Computed values

| Crystal | Symmetry | System | measured | Theory | Remark | Result |
|---|---|---|---|---|---|---|
| tetragonal NaHg2GaS4 | No. 121 | +0.75% equibiaxial strain in (001) | - | HSE06 hybrid DFT | - | V/N 24.7 Å³ per atom |
| Cs2IrF6 | Fm-3m | - | Cs2IrF6 (P-3m1): volume 18.78 Å³/atom (296 K, diffraction) | SevenNet-0 (machine-learned potential) | - | V/N 21.5 Å³ per atom |
| hexagonal CuCNO | No. 186 | - | - | DFT-LDA | - | E_form -0.22 eV atom⁻¹ |
| monoclinic Cs2UO2Cl4 | No. 12 | +4.5% biaxial (010) strain at constant perpendicular cell length | - | M05 | - | theoretical minimum direct band gap 5.061 eV |
| orthorhombic Nb11Cr | No. 65 | - | - | PET-OMat-S (machine-learned potential) | - | V/N 17.8 Å³ per atom |
| tetragonal NbRhAu | No. 107 | - | - | r2SCAN meta-GGA | - | E_form -0.36 eV atom⁻¹ |
| rhombohedral Ti2S3 | No. 148 | -1.5% axial strain in the [11-20] direction | - | r2SCAN meta-GGA | - | density of electronic states g(E) within roughly 0.2 eV on either side of the Fermi level 0.576 states/eV per atom; strain energy E_s 1.745 meV/atom; axial stress under uniaxial loading (tensile positive) -2.213 GPa |
| FeGa4 | P4/mmm | - | - | r2SCAN meta-GGA | doubtful | Γ-point frequency of the computational cell's topmost phonon branch 253.4 1/cm |
| monoclinic Sr2Mn2CP2 | No. 12 | - | - | MS-B86bl | doubtful: it includes the strain energy of another functional's geometry | E_form -0.51 eV atom⁻¹ |
| CaSnI4 | C2/m | - | - | vdW-DF-cx | - | K_0 15 GPa |
| Ti2BAs | Cmcm | - | - | r2SCAN meta-GGA | - | density of electronic states g(E) within roughly 0.2 eV on either side of the Fermi level 0.430 states/eV per atom |
| monoclinic Ti5Cr3C2N2 | No. 5 | - | - | r2SCAN meta-GGA | doubtful | E_form -0.75 eV atom⁻¹ |
| trigonal Ga2AlN2P | No. 156 | - | - | r2SCAN meta-GGA | - | V/N 13.8 Å³ per atom |
| Ca3Cu4In2 | C2/m | - | - | r2SCAN meta-GGA | - | D_calc 5.131 g/cm3; average distance from each atom to its closest neighbor 2.710 Å; cell parameter a 11.35 Å; lattice parameter b 4.336 Å; c 8.633 Å; conventional-cell β 113.0 deg |
| tetragonal Cu2CdSiSe4 | No. 121 | - | - | HSE06 hybrid DFT | doubtful: it includes the strain energy of another functional's geometry | E_form -0.53 eV atom⁻¹ |
| tetragonal AmOCl | No. 129 | +2.25% axial strain in the [110] direction | - | PBEsol+SOC | - | largest atomic spin magnetic moment 5.652 μ_B; maximum absolute local orbital moment 1.494 μ_B |
| trigonal BaRhO6Cl | No. 149 | - | - | r2SCAN meta-GGA | - | elastic constant C44 34.19 GPa; ν_H 0.313; longitudinal sound velocity v_l (polycrystalline) 5.711 km s⁻¹; v_t (polycrystal) 2.978 km s⁻¹; Debye characteristic temperature from elastic data 414.7 K |
| tetragonal MnSn2 | No. 140 | +2.4% axial strain in the [001] direction | - | DFT (PBEsol) | - | net magnetization 0.70 μB per atom |
| WNb4 | C2/m | - | - | r2SCAN meta-GGA | - | cell parameter a 13.47 Å; lattice parameter b 4.622 Å; c 2.833 Å; D_calc 10.56 g/cm3; average distance from each atom to its closest neighbor 2.799 Å; conventional-cell β 98.02 deg |
| AlGaSe2Te | R3m | - | - | DFT-LDA | doubtful: it includes the strain energy of another functional's geometry | E_form -0.55 eV atom⁻¹ |
| rhombohedral Mg2Hg2ZnTe5 | No. 160 | R3m chemical order, 12% hetero-pairs | - | OFR2 | - | effective mass of electrons 0.05 m0 |
| orthorhombic Co5Ni3Pd2 | No. 38 | - | - | HSE06 hybrid DFT | doubtful: it includes the strain energy of another functional's geometry | E_form -0.10 eV atom⁻¹ |
| monoclinic CuGa2Te4 | No. 5 | - | - | HISS | - | theoretical E_gap 0.00 eV |
| monoclinic CaV2O6 | No. 12 | -1% axial strain in the [010] direction | - | PET-OMAD-S (machine-learned potential) | - | V/N 14.9 Å³ per atom |